Calculated properties

With r2SCAN+D3(BJ)-ATM, we obtain for strontium thioaluminate (SrAl2S4) (Cccm) (in the SrAl2Se4 lattice) a calculated band gap of 4.05 eV.
With HSE06, we obtain for Mg3Zn3S4Te2 (P3m1) a calculated band gap of 1.13 eV.
Calculations on Ge2 In1 O7 Sc1 (C2) with HSE06 yield a calculated band gap of 4.81 eV.
Calculations on Ba10 P7 Sb1 (C2) with r2SCAN yield a calculated band gap of 1.06 eV.
With SCAN, we obtain for half-Heusler ScPdSb ((001) biaxial strain, ε = +0.5%) a calculated band gap of 0.37 eV. Measurements on unstrained ScPdSb (F-43m) find a band gap of 0.23 eV.
With LDA, we obtain for germanium carbide (GeC) (P-6m2) ((0001) biaxial strain, ε = -1%) a calculated band gap of 0.38 eV.
Calculations on Ga1 S1 Sb3 Se3 Te2 (Cm) with HSE06+D3(BJ) yield a calculated band gap of 0.97 eV.
Calculations on Mg4 Se1 Te3 (R3m) ((0001) biaxial strain, ε = -0.8%) with DSH yield a calculated band gap of 3.53 eV.
With r2SCAN, we obtain for Bi2 Ga1 In1 (Pmm2) (in the InGaSb2 lattice) a calculated band gap of 0.00 eV.
Calculations on Mg3 S1 Te2 (P-3m1) ((10-10) biaxial strain, ε = +2%) with DD-r2SCANH yield a calculated band gap of 1.40 eV.
Calculations on CsCl-type strontium telluride (Pm-3m) with PBE0 yield a calculated band gap of 1.72 eV. Experiment gives SrTe (Fm-3m) a smallest direct gap of 3.6 eV (optical spectroscopy).
Calculations on Ge2 Si1 Sn1 (P3m1) (uniaxially strained by +3% along [1-100]) with PBEsol yield a calculated band gap of 0.00 eV.
With HISS, we obtain for Rh1 Ta5 (Cmmm) a calculated band gap of 0.00 eV.
With mBEEF, we obtain for CdLaPt2Al2 (P-3m1) a calculated band gap of 0.00 eV.
Calculations on Rh1 Sb1 (P2_13) with HSE06 yield a calculated band gap of 0.00 eV.
Calculations on CaAl2O4 (P21/m) (+0.8% biaxial strain in the (001) plane) with HSE06 yield a calculated band gap of 6.91 eV.
With LDA, we obtain for Hf1 Se3 Te3 Zr2 (P3m1) (P = 3 GPa) a calculated band gap of 0.00 eV.
Calculations on Mg5 O7 Zn2 (I4/mmm) with mBJ yield a calculated band gap of 4.36 eV.
Calculations on Ag1 Pt1 Sb1 Zn1 (F-43m) with LAK yield a calculated band gap of 0.00 eV.
With PBEsol, we obtain for CsRbMg2P2 (P4mm) a calculated band gap of 1.50 eV.
With r2SCAN, we obtain for Au1 K1 S1 (Pnma) a calculated band gap of 2.39 eV.
Calculations on Ag1 Au2 Cl1 Se3 Te1 (Cm) with PBEsol yield a calculated band gap of 0.56 eV.
With HSE06, we obtain for Mo1 S2 Se2 Sn1 (Pm) a calculated band gap of 0.00 eV.
Calculations on Hg2 Mg1 S4 Zn1 (P3m1) with HSE06 yield a calculated band gap of 1.39 eV.